DFT-PBEsol gives ordered Ga$_{0.5}$Al$_{0.5}$As$_{0.5}$Sb$_{0.5}$ (#160) (+2% biaxial strain in (10$\bar{1}$0), no Poisson relaxation) a min. optical phonon freq. at Γ (imag. as negative) of 56.41 cm-1.

DFT-PBEsol predicts that Cd$_2$HgSe$_3$ (#156) has an elastic stiffness constant C$_{44}$ of 12.76 GPa, a VRH Poisson's ratio of 0.371, a speed of sound (longitudinal, polycrystalline) of 3.337 km s⁻¹, an aggregate shear-wave velocity V$_S$ of 1.510 km s⁻¹ and a Debye temperature Θ$_D$ from the average sound velocity of 166.0 K.

DFT-PBEsol predicts that ordered Mg$_{0.5}$Zn$_{0.5}$Au$_3$ (#123) has a N(E) within ~0.2 eV of E$_F$ of 0.325 states/eV per atom.

SevenNet-l3i5 (machine-learned potential) predicts that wurtzite HgTe (#186) has a V/N of 37 Å³/atom. In experiments on HgTe (F-43m), the volume is 33.70 Å³/atom (diffraction).

CHGNet 0.3.0 (machine-learned potential) predicts that Cu has a speed of sound (longitudinal, polycrystalline) of 4.879 km s⁻¹, an aggregate shear-wave velocity V$_S$ of 1.867 km s⁻¹ and a Debye temperature Θ$_D$ from the average sound velocity of 276.7 K. In the lab, Cu (Fm-3m) shows a longitudinal speed of sound of 4660 m/s (sheet, grade M-1, acoustic wave velocities), a transverse speed of sound of 2325 m/s (fcc) and a Debye temperature of 342 K (value at absolute zero).

DFT-PBEsol predicts that CPb$_3$ (#115) ((001)-plane biaxial strain: +1%) has a N(E) within ~0.2 eV of E$_F$ of 0.526 states/eV per atom, an average electron speed at the Fermi level of 6.527 10⁵ m/s and an average in-plane stress (tensile positive) of 0.676 GPa.

DFT (LDA) gives C$_3$Si$_2$Ti (#119) ((001)-plane biaxial strain: +1%) a theoretical minimum direct energy gap of 0.797 eV.

PBE+D3(BJ) gives Janus SnSSe (P3m1) an electron band mass of 0.32 m_e.

revPBE gives CuPt (#156) (remark: doubtful: it includes the strain energy of another functional's geometry) a ΔE$_f$ of -0.1 eV per atom.

GFN1-xTB (tight binding) predicts that 2H-AsIn has a V/N of 28 Å³/atom. Experimentally, AsIn (F-43m) has a volume of 27.79 Å³/atom (diffraction).

DFT-r2SCAN gives thenardite (Na2SO4) (Fddd) (+4.5% biaxial strain in the (001) plane, other dimensions held) an electron band mass of 0.53 m_e.

SevenNet-0+D3(BJ) (machine-learned potential) gives β-quartz O$_2$Si a ΔE$_f$ of -2.9 eV per atom. Experiment gives O2Si (alpha quartz, P3121) a formation enthalpy of -910.94 kJ/mol.

DFT-PBE gives CNNbTa (#25) a V/N of 11 Å³/atom.

DFT-PBE predicts that ordered W$_{0.25}$Mo$_{0.75}$O$_3$ (#6) ([100]–[001] shear strain: +3.6%) has a directionally averaged hole effective mass (harmonic mean) of 1.799 m_e.

DFT-PBEsol predicts that Be$_3$CdO$_4$ (#6) has a ΔE$_f$ of -2.2 eV per atom.

DFT-PBEsol gives Bi$_4$Se$_3$ (#166) a ΔE$_f$ of -0.3 eV per atom.